formula; space group; functional; shear modulus [GPa]; Young's modulus of elasticity [GPa]; experimental value
ZrSnS3; Pnma; r2SCAN+rVV10; 20; 51; -
Ca₂BCN; Cmcm, no. 63; DFT (r2SCAN); 35; 94; -
vanadium cobalt silicide (VCoSi); Pnma, no. 62; DFT (r2SCAN); 122; 302; -
BaThSbS; R3m; r2SCAN+rVV10; 33; 85; -
Mg₂TeSe; I4̄2d, no. 122; r2SCAN+rVV10; 15; 41; -
ScTi₃Sn₇SbO₁₆; P2/m, no. 10; DFT (r2SCAN); 22; 59; -
copper platinum oxide (Cu₆PtO₈); P1̄, no. 2; r2SCAN+U; 50; 133; -
Ba2TmCu3O6; P4/mmm; DFT (r2SCAN); 48; 126; -
Li5Zn2N3; R3m; DFT (r2SCAN); 59; 145; -
MgF₂ (magnesium difluoride); Fd3̄m, no. 227; r2SCAN+rVV10; 7; 20; MgF2 (P42/mnm): shear modulus = 54.7 GPa (298 K, ultrasonic pulse superposition), Young's modulus = 138 GPa (298 K)
RbSc2Ti3N6; P3m1; DFT (r2SCAN); 118; 293; -
W18MoNS34; P3m1; r2SCAN+rVV10; 42; 102; -
PtSi; P63/mmc; DFT (r2SCAN); 63; 170; -
calcium yttrium oxide (CaYO₂); P4/mmm, no. 123; DFT (PBEsol); 93; 230; -
potassium zirconium oxide (KZr₂O₃); P6₃/mmc, no. 194; DFT (r2SCAN); 46; 124; -
tin niobium sulfide (SnNb₇S₁₆); Pmma, no. 51; r2SCAN+rVV10; 29; 71; -
magnesium cadmium oxide (Mg₄CdO₅); C2/m, no. 12; DFT (r2SCAN); 103; 254; -
scandium molybdenum boride (ScMoB₄); Pbam, no. 55; DFT (r2SCAN); 189; 446; -
Ba3Zr2O7; I4/mmm; DFT (r2SCAN); 70; 179; -
CdZn3In2Al2As4S4; P1; DFT (LDA); 32; 83; -
NbNi2Te2; Pnma; r2SCAN+rVV10; 27; 70; -
Hf₅ZrZn₆ intermetallic; Cmmm, no. 65; DFT (r2SCAN); 54; 142; -
Dy₂O₂I; P3̄m1, no. 164; r2SCAN+rVV10; 41; 105; -
Sc7Sb3Te6; P-31m; r2SCAN+rVV10; 31; 78; -
Zn₂GaO₃F; P4₁, no. 76; DFT (r2SCAN); 56; 150; -
Mn(H₂PO₃)(H₂PO₂); Cc, no. 9; r2SCAN+U+rVV10; 7; 20; -
O1-cobalt(IV) oxide; P3̄m1, no. 164; r2SCAN+U+rVV10; 44; 111; -
magnesium aluminum arsenide (Mg₃Al₂As₄); P3̄m1, no. 164; r2SCAN+rVV10; 25; 65; -
rubidium chromium selenide (Rb₆Cr₂Se₇); C2, no. 5; r2SCAN+rVV10; 7; 19; -
CaP₂O₆ (calcium metaphosphate); C2/c, no. 15; r2SCAN+rVV10; 21; 56; CaP2O6 (amorphous): Young's modulus = 55.3 GPa (293 K)
LiSrYbAlSbSe₂; P6₃/mmc, no. 194; DFT (r2SCAN); 33; 79; -
MgGa₄As₂S₄; I4̄2d, no. 122; r2SCAN+rVV10; 31; 77; -